Within r2SCAN, the intermetallic Pt₄Zn₃Ga (100) surface (space group No. 139) (10.0 Å thin film) is found to have a WF of 4.8 eV. the Pb₅S₄Se₂Sn (101̄0) surface (space group No. 164) (7.3 Å thin film) was studied in HSE06, where its CBM depth below vacuum equals 3.9 eV. BrCa₄SbTe₂ (space group No. 66) was studied in HSE06 (remark: doubtful), where its effective mass of electrons equals 0.34 m_0. A neutral H interstitial (Hᵢ) in iron zinc tin oxide FeZnSnO₄ (space group No. 74) (simulation box of 28 atoms) was studied in optPBE-vdW, where its density of states N(E) averaged over approximately E_F ± 0.4 eV equals 0.296 states/eV per atom, its spin polarisation in the vicinity of the Fermi level equals -88.25 %, its net spin magnetic moment per cell equals 15.59 Bohr magnetons and its largest atomic spin magnetic moment equals 3.537 Bohr magnetons. Within HSE06, the (11-20) surface of SrLaAg2Ge2 (space group P-3m1) (4.5 Å film) is found to have a WF of 3.2 eV. Within AM05, the intermetallic Mg₅Bi (101̄0) surface (space group No. 189) (9.6 Å thin film) (remark: doubtful: it includes the strain energy of another functional's geometry) is found to have a surface energy per unit area of 0.8 J/m2. Within r2SCAN, a neutral native O interstitial (Oᵢ) in barium strontium rhenium oxide Ba₂SrReO₆ (space group No. 12) (vs. pure elements, 30 atoms/cell) is found to have a formation energy of -1.1 eV. A (101̄0)-oriented film of tantalum chromium aluminum carbide TaCrAlC (thickness ≈ 8 Å, indices referred to the ordered cell) was studied in HISS, where its theoretical band-gap energy equals 0.0 eV. Within PBEsol, AsS₂Sc₃ (space group No. 12) is found to have a theoretical band-gap energy of 0.0 eV. the strontium metavanadate (110) surface (space group No. 12) (13.4 Å thin film) was studied in r2SCAN (remark: doubtful: the cells may differ in a second way, such as a distortion that only some of them made, so their differences needn't come from the stated change), where its theoretical band-gap energy equals 2.7 eV. Within mBJ, Te incorporated on the Sb sublattice (Te_Sb) in indium monoantimonide (space group No. 156) (1/18 substitution) is found to have a theoretical largest gap near E_F of 0.280 eV and a theoretical E_LUMO − E_HOMO of 0.000 eV. Measurements on undoped InSb (F-43m) find a band gap of 0.17 eV (298 K, direct). Within MACE-MPA-0+D3(BJ) (machine-learned potential), the (100) surface of rubidium silver oxide RbAgO₂ (space group No. 63) (7.0 Å thin film) is found to have a surface energy per unit area of 0.4 J/m2. the intermetallic CaMg₂Rh (010) surface (space group No. 62) (7.8 Å thin film) was studied in HSE06 (remark: doubtful: it includes the strain energy of another functional's geometry), where its surface energy per unit area equals 0.8 J/m2. Ge substituting for Al in VAl12 (space group Im-3) (1 in 24) was studied in PET-OMat-S (machine-learned potential), where its substitution energy equals 0.2 eV. the scheelite-type scandium orthovanadate (001) surface (7.9 Å thin film) was studied in r2SCAN, where its CBM depth below vacuum equals 5.4 eV. A neutral F vacancy (site 1 of 2) in Li2PbF6 (space group R3) (36-atom cell) was studied in r2SCAN, where its theoretical largest gap near E_F equals 3.299 eV and its theoretical E_LUMO − E_HOMO equals 0.826 eV. the intermetallic Mg₃Ir₂Ag (110) surface (space group No. 123) (9.0 Å thin film) was studied in PET-OMat-S (machine-learned potential), where its surface energy per unit area equals 1.3 J/m2. the ordered PbSe₀.₅Te₀.₅ (100) surface (space group No. 31) (4.5 Å thin film) was studied in HISS, where its theoretical band-gap energy equals 2.0 eV. In the lab, bulk PbSe0.5Te0.5 (alloy, Fm-3m) shows a band gap of 0.3 eV (300 K, optical gap). Within HSE06, the (11-20) surface of Ta2WN3 (space group P-6m2) (4.4 Å film) (remark: doubtful: it includes the strain energy of another functional's geometry) is found to have a surface energy per unit area of 3.1 J/m2. Within HSE06, Ga incorporated on the Hf sublattice (Ga_Hf) in 1T-hafnium(IV) telluride (1/9 substitution) is found to have a density of states N(E) averaged over approximately E_F ± 0.4 eV of 0.188 states/eV per atom. ordered ZrBr₀.₅Cl₂.₅ (space group No. 38) was studied in r2SCAN+D3(BJ), where its lattice parameter along the a axis equals 6.090 Å, its lattice parameter b equals 10.99 Å and its unit cell dimension c equals 6.521 Å. The (100) surface of GaS (space group Pnnm) (10.4 Å film) was studied in r2SCAN, where its IP equals 5.8 eV. In experiments on GaS (P63/mmc), the ionisation energy is 6.5 eV. Within PBE0-1/3, a neutral Hf vacancy defect (Vac_Hf) in ordered Hf₀.₅Zr₀.₅O₂ (space group No. 109) (simulation box of 48 atoms) is found to have a theoretical E_LUMO − E_HOMO of 3.936 eV, a net spin magnetic moment per cell of 4 Bohr magnetons and a largest atomic spin magnetic moment of 0.845 Bohr magnetons. The (11-20) surface of Ta3W2Mo (space group P3m1) (4.6 Å film) was studied in PET-OMat-S (machine-learned potential), where its surface energy per unit area equals 2.6 J/m2.